Calculated properties

At the PBEsol level, hexagonal AgIn (P-6m2, hexagonal) (remark: without LO-TO splitting) shows a highest zone-center phonon frequency of 157 cm-1. At the SevenNet-l3i5 (machine-learned potential) level, Mg4AsBr5 (P-62m) shows a formation energy of -1.26 eV/atom. According to PET-OMat-S (machine-learned potential), CoNi7Si3Ge (Pm) (+1.2% uniaxial strain along [001]) has an energy relative to the unstrained cell of 0.997 meV/atom and a uniaxial stress, positive in tension of 2.353 GPa. At the SevenNet-0 (machine-learned potential) level, monoclinic MgHgZnTe3 (Cm, monoclinic) shows a bulk modulus of 37 GPa. At the PBE+U level, monoclinic Rb2Mn2CoO4 (C2/c, monoclinic) shows a net magnetic moment of 0.00 μB/atom. At the PBE level, W5GeSi9 (Fmm2) (-2% biaxial strain in the (001) plane) shows a density of states within about 0.4 eV of the Fermi level of 0.157 states/eV per atom, an energy relative to the unstrained cell of 18.07 meV/atom and a mean in-plane stress, positive in tension of -10.57 GPa. Experiment gives NiSi (Pnma) a volume of 12.15 Å³/atom (diffraction). At the MACE-MPA-0 (machine-learned potential) level, NiSi (P63/mmc) (started as NiAs type) shows a volume of 12.7 Å³/atom. According to HSE06, hexagonal Sc2GaAlO6 (P-6m2, hexagonal) (16 GPa) has a calculated band gap of 5.73 eV. At the r2SCAN level, monoclinic ZrSnSe4 (P2/m, monoclinic) (remark: doubtful: the k-mesh, or the interpolation on it, may be too coarse) shows a density of states within about 0.2 eV of the Fermi level of 0.167 states/eV per atom. In experiments on unstrained Bi4Ti3O12 (phase not stated), the band gap is 3.1 eV. According to LDA, monoclinic bismuth titanate (C2/m, monoclinic) ((001)-plane biaxial strain: -0.8%) has a calculated band gap of 1.45 eV. At the PBE+D3(BJ) level, orthorhombic CdPb2CuO4 (Pmm2, orthorhombic) (6 GPa) shows a lattice constant a of 5.763 Å, a lattice constant b of 5.771 Å, a lattice constant c of 3.421 Å, a density of 9.549 g/cm³, a mean distance to the nearest neighbour of 2.098 Å and a mean distance from the Pb site to its 4 nearest neighbours of 2.366 Å. At the r2SCAN+rVV10 level, hexagonal GaBNP (P-6m2, hexagonal) ((0001)-plane biaxial strain: -1%) shows a hole mass (harmonic mean over directions) of 0.245 m_e. At the SevenNet-l3i5 (machine-learned potential) level, Ge13Si (R3m) (+3% biaxial strain in the (10-10) plane, other dimensions held) shows an energy relative to the unstrained cell of 17.36 meV/atom and a mean in-plane stress, positive in tension of 3.653 GPa. At the HSEsol level, rhombohedral Ge4S7Se (R3m, rhombohedral) (fixed Sn4S7Se cell) (remark: doubtful: the step to a band edge, which was taken from another method's bands, may not hold here) shows a calculated band gap of 0.56 eV. According to PBE, rhombohedral In3AlO6 (R3, rhombohedral) ((0001)-plane biaxial strain: +1.6%) has an energy relative to the unstrained cell of 6.246 meV/atom and a mean in-plane stress, positive in tension of 5.394 GPa. As measured, unstrained GaSb (zinc blende, F-43m) has a highest zone-centre phonon of 225.6 cm⁻¹ (Raman scattering). According to PBEsol, wurtzite gallium antimonide ([1-100]–[11-20] shear strain: +3.38%) (remark: without LO-TO splitting) has a highest zone-center phonon frequency of 221 cm-1. At the r2SCAN level, CaGeMoO6 (P312) (on the lattice of SrGeMoO6) (remark: doubtful) shows a hole mass (harmonic mean over directions) of 2.927 m_e. According to PBE+U, monoclinic CuZnV2O7 (C2, monoclinic) has a formation energy of -1.99 eV/atom. At the PBE level, orthorhombic MnNbO4 (Cmmm, orthorhombic) (remark: not the ground state; doubtful: the gap is so narrow that the bands may be inverted) shows a hole mass (harmonic mean over directions) of 0.565 m_e. At the PBEsol level, cubic CsW2S6 (Fd-3m, cubic) shows a density of 4.740 g/cm³, a mean distance to the nearest neighbour of 2.518 Å, a lattice constant a of 12.48 Å and a mean distance from the S site to its 2 nearest neighbours of 2.349 Å. At the PBE level, Nb7Co6 mu phase ((0001)-plane biaxial strain: +3%) shows a lattice constant a of 5.120 Å, a lattice constant c of 25.46 Å, a density of 8.652 g/cm³, a mean distance to the nearest neighbour of 2.555 Å, a shortest distance from Co to its first shell of neighbours of 2.489 Å and a longest distance from Co to its first shell of neighbours of 3.069 Å. At the PBEsol level, rhombohedral Be3Cd2Zn2Te7 (R3m, rhombohedral) shows a hole mass (harmonic mean over directions) of 0.339 m_e. At the vdW-DF-cx level, tetragonal barium peroxide (I4/mmm, tetragonal) ((110)-plane biaxial strain: +2%) shows a calculated band gap of 2.37 eV. At the MACE-MPA-0 (machine-learned potential) level, PtCoNi6 (P4/mmm) shows a shear modulus (Hill average) of 100.1 GPa, a Young's modulus (Hill average) of 261.0 GPa, an elastic constant C11 of 309.5 GPa, an elastic constant C12 of 180.0 GPa, an elastic constant C13 of 176.6 GPa and an elastic constant C33 of 309.7 GPa. According to PBEsol, tetragonal SnSi4Ge5 (I-4m2, tetragonal) has a formation energy of 0.06 eV/atom. According to PBEsol, orthorhombic MgCuZn (Imma, orthorhombic) (+1% [100] uniaxial strain) has a volume of 14.8 Å³/atom. At the WC level, cubic MoOS (F-43m, cubic) shows a net magnetic moment of 0.67 μB/atom. At the rVV10 level, Sn2BiNbO6 (Pmm2) (on the lattice of Pb2BiNbO6) shows a calculated smallest direct gap of 1.695 eV. According to r2SCAN, CsSnBrI2 perovskite (P4/mmm, tetragonal) ((001)-plane biaxial strain: +1.5%) has a strain normal to the (001) plane of -0.425 %. At the GFN1-xTB (tight binding) level, monoclinic GeSi2N4 (Pm, monoclinic) (-3% [001] uniaxial strain) shows a hole mass (harmonic mean over directions) of 2.059 m_e, an energy relative to the unstrained cell of 6.167 meV/atom and a uniaxial stress, positive in tension of -5.441 GPa. At the PBEsol level, monoclinic TiW (P2_1/m, monoclinic) shows a density of states within about 0.2 eV of the Fermi level of 1.186 states/eV per atom and a mean Fermi velocity of 3.357 10⁵ m/s. According to LDA, monoclinic Sc2InN3 (C2/m, monoclinic) ((001)-plane biaxial strain: -0.8%) has a lattice constant a of 10.45 Å, a lattice constant b of 3.159 Å, a lattice constant c of 9.073 Å, a density of 6.059 g/cm³, a mean distance to the nearest neighbour of 2.197 Å and a shortest distance from N to its first shell of neighbours of 2.167 Å.